Simulation summary

Within DFT-r2SCAN, Mo2Ir3Co3 [Pm, no. 6] is found to have a unit-cell parameter a of 5.332 angstrom, a lattice parameter b of 4.265 angstrom and a lattice parameter c of 5.336 angstrom.
Substitutional Re on the Hf site (ReHf) in HfS3 [P2_1/m, no. 11] (substituted fraction x = 1/8) was studied in r²SCAN+D3(BJ), where its unit-cell parameter a equals 4.984 angstrom, its lattice parameter b equals 3.546 angstrom, its lattice parameter c equals 8.990 angstrom, its mean dopant-site bond length (CN = 8) equals 2.488 angstrom and its relative change in volume per atom equals -3.291 %.
Within DFT-r2SCAN, Sr4YSe5 [I4/m, no. 87] is found to have a unit-cell parameter a of 9.712 angstrom and a lattice parameter c of 6.149 angstrom.
Within DFT-r2SCAN, Sc3Te4 [P-1] is found to have a unit-cell parameter a of 4.135 angstrom, a lattice parameter b of 7.242 angstrom and a lattice parameter c of 7.934 angstrom.
Within DFT-r2SCAN, substitutional Pb on the Ga site (PbGa) (site 2 of 3) in Mg2NiGa8 [Cmmm, no. 65] (substituted fraction x = 1/24) is found to have a unit-cell parameter a of 5.950 angstrom, a lattice parameter b of 5.854 angstrom, a lattice parameter c of 10.94 angstrom, a mean dopant-site bond length (CN = 12) of 3.063 angstrom and a relative change in volume per atom of 3.184 %.
Within DFT-r2SCAN, Cd5ZnO6 [C2/m] is found to have a unit-cell parameter a of 5.679 angstrom, a lattice parameter b of 9.860 angstrom and a lattice parameter c of 5.672 angstrom.
CdZn6S7 [R3m, no. 160] was studied in DFT-r2SCAN, where its unit-cell parameter a equals 3.850 angstrom and its lattice parameter c equals 66.51 angstrom.
Substitutional Al on the Zn site (AlZn) (site 1 of 2) in MgTiRh4Zn2 [P4/mmm, no. 123] (substituted fraction x = 1/8) was studied in DFT-r2SCAN, where its unit-cell parameter a equals 4.269 angstrom, its lattice parameter c equals 6.080 angstrom, its mean dopant-site bond length (CN = 8) equals 2.583 angstrom and its relative change in volume per atom equals -0.037 %.
Within DFT-r2SCAN, RuCu3Al8 [Pm-3m, no. 221] is found to have a unit-cell parameter a of 5.777 angstrom.
A 2D form of ZnBi2F12 was studied in DFT-HSE06 (remark: doubtful: two programs disagree under PBEsol), where its unit-cell parameter a equals 5.314 angstrom, its lattice parameter b equals 5.591 angstrom and its z_max − z_min of the atomic positions equals 7.574 angstrom.
Substitutional Bi on the Te site (BiTe) in PdTe [R3m, no. 160] (with 16.7% bismuth) was studied in DFT-r2SCAN, where its unit-cell parameter a equals 11.26 angstrom, its lattice parameter c equals 3.785 angstrom, its mean dopant-site bond length (CN = 5) equals 2.799 angstrom and its relative change in volume per atom equals 0.778 %.
Substitutional Br on the Cl site (BrCl) in a sheet of CoO8Cl2 (substituted fraction x = 1/6) was studied in DFT-r2SCAN, where its unit-cell parameter a equals 4.836 angstrom, its z_max − z_min of the atomic positions equals 6.574 angstrom, its mean dopant-site bond length (CN = 4) equals 1.635 angstrom and its relative variation of the area per atom equals 1.477 %.
Within DFT-r2SCAN, In3GaAl2P6 [Cm] is found to have a unit-cell parameter a of 17.56 angstrom, a lattice parameter b of 4.014 angstrom and a lattice parameter c of 8.035 angstrom.
Ga4AlAsSb4 [Imm2, no. 44] was studied in DFT-HSE06, where its unit-cell parameter a equals 4.286 angstrom, its lattice parameter b equals 4.288 angstrom and its lattice parameter c equals 30.23 angstrom.
Within DFT-r2SCAN, substitutional In on the Ag site (InAg) in TiAg2 [P6/mmm, no. 191] (substituted fraction x = 1/18) is found to have a unit-cell parameter a of 4.673 angstrom, a lattice parameter c of 2.709 angstrom, a mean dopant-site bond length (CN = 11) of 2.917 angstrom and a relative change in volume per atom of 0.806 %.
Within DFT-r2SCAN, substitutional Al on the Ga site (AlGa) (8-fold site) in Y2Pt4NiGa3 [C222, no. 21] (substituted fraction x = 1/9) is found to have a unit-cell parameter a of 5.695 angstrom, a lattice parameter b of 5.707 angstrom, a lattice parameter c of 10.94 angstrom, a mean dopant-site bond length (CN = 8) of 2.675 angstrom and a relative change in volume per atom of -0.056 %.
In2GaAlAs4 [P3m1, no. 156] was studied in DFT-r2SCAN, where its unit-cell parameter a equals 4.152 angstrom and its lattice parameter c equals 13.72 angstrom.
Within r²SCAN+D3(BJ), substitutional Bi on the Ti site (BiTi) (site 2 of 2) in TaTi2SnSe8 [P3m1, no. 156] (with 25% bismuth) is found to have a unit-cell parameter a of 3.652 angstrom, a lattice parameter c of 24.75 angstrom, a mean dopant-site bond length (CN = 6) of 2.816 angstrom and a relative change in volume per atom of 3.443 %.
Within DFT-r2SCAN, substitutional Al on the Sn site (AlSn) (4-fold site) in MgIr2Sn2 [P2/c, no. 13] (substituted fraction x = 1/12) is found to have a unit-cell parameter a of 4.301 angstrom, a lattice parameter b of 9.803 angstrom, a lattice parameter c of 6.159 angstrom, a mean dopant-site bond length (CN = 4) of 2.617 angstrom and a relative change in volume per atom of -1.217 %.
Mg substituting for Zn in Sr2Ag3Zn [Fmmm] (1 in 6) was studied in DFT-r2SCAN, where its unit-cell parameter a equals 8.392 angstrom, its lattice parameter b equals 9.366 angstrom, its lattice parameter c equals 16.24 angstrom, its mean dopant-site bond length (CN = 3) equals 2.699 angstrom and its relative change in volume per atom equals 0.938 %.
Substitutional Co on the P site (CoP) in AgCu2PS4 [Pmn2_1, no. 31] (substituted fraction x = 1/4) was studied in DFT-r2SCAN, where its unit-cell parameter a equals 7.611 angstrom, its lattice parameter b equals 6.274 angstrom, its lattice parameter c equals 6.168 angstrom, its mean dopant-site bond length (CN = 4) equals 2.103 angstrom and its relative change in volume per atom equals -0.314 %.
Substitutional C on the N site (CN) (site 2 of 3) in α-P3N5 [C2/c, no. 15] (substituted fraction x = 1/20) was studied in DFT-HSE06, where its unit-cell parameter a equals 8.144 angstrom, its lattice parameter b equals 5.876 angstrom, its lattice parameter c equals 9.197 angstrom, its mean dopant-site bond length (CN = 2) equals 1.657 angstrom and its relative change in volume per atom equals 0.578 %.
Ge4SSe2Te [Pm, no. 6] was studied in r²SCAN+rVV10, where its unit-cell parameter a equals 9.134 angstrom, its lattice parameter b equals 3.843 angstrom, its lattice parameter c equals 11.97 angstrom, its theoretical density equals 5.197 g/cm3, its average nearest-neighbor distance equals 2.529 angstrom and its interaxial angle β in the conventional cell equals 112.3 deg.
PdRh2S4 [I4_1/amd, no. 141] was studied in DFT-r2SCAN, where its unit-cell parameter a equals 7.006 angstrom and its lattice parameter c equals 9.907 angstrom.
Within DFT-r2SCAN, LaNi2BiSb [P4/nmm] is found to have a unit-cell parameter a of 4.568 angstrom, a lattice parameter c of 10.15 angstrom, a theoretical density of 9.206 g/cm3, an average nearest-neighbor distance of 2.693 angstrom and a minimum interatomic distance of 2.485 angstrom.
Within DFT-r2SCAN, substitutional H on the O site (HO) (next to 1 In and 2 Ta) in wolframite InTaO4 (with 12.5% hydrogen) is found to have a unit-cell parameter a of 4.916 angstrom, a lattice parameter b of 5.817 angstrom, a lattice parameter c of 5.184 angstrom, a mean dopant-site bond length (CN = 3) of 2.099 angstrom and a relative change in volume per atom of 2.121 %.
Within rev-vdW-DF2, VSnS2Se2 [P2/m, no. 10] is found to have a unit-cell parameter a of 5.713 angstrom, a lattice parameter b of 3.480 angstrom, a lattice parameter c of 6.535 angstrom, a theoretical density of 5.008 g/cm3, an average nearest-neighbor distance of 2.474 angstrom and an interaxial angle β in the conventional cell of 91.39 deg.
Within r²SCAN+D3(BJ), Bi substituting for Hf in HfTaSe2Te2 [P2/m] (1 in 4) is found to have a unit-cell parameter a of 6.614 angstrom, a lattice parameter b of 3.768 angstrom, a lattice parameter c of 6.538 angstrom, a mean dopant-site bond length (CN = 6) of 2.911 angstrom and a relative change in volume per atom of 3.480 %.
Y4Co4Ga [C2/m, no. 12] was studied in DFT-PBEsol, where its unit-cell parameter a equals 10.02 angstrom, its lattice parameter b equals 4.012 angstrom, its lattice parameter c equals 8.745 angstrom, its theoretical density equals 6.668 g/cm3, its average nearest-neighbor distance equals 2.532 angstrom and its interaxial angle β in the conventional cell equals 110.6 deg. Experiment gives it a = 10.233, b = 4.115, c = 8.811 Å (single-crystal and powder diffraction, on the paper's own axes).
Within DFT-r2SCAN, a 2D form of In2Si2P3Br3 is found to have a unit-cell parameter a of 6.827 angstrom and a z_max − z_min of the atomic positions of 3.999 angstrom.
A 2D form of W4MoS6Te4 was studied in DFT-r2SCAN, where its unit-cell parameter a equals 3.327 angstrom, its lattice parameter b equals 28.60 angstrom and its z_max − z_min of the atomic positions equals 4.035 angstrom.
Within DFT-PBEsol, a film with its surfaces parallel to the (10-10) planes of KSrBi (slab thickness of about 10 Å) is found to have a unit-cell parameter a of 5.882 angstrom, a lattice parameter b of 7.206 angstrom, an average nearest-neighbor distance of 3.313 angstrom and a z_max − z_min of the atomic positions of 8.534 angstrom.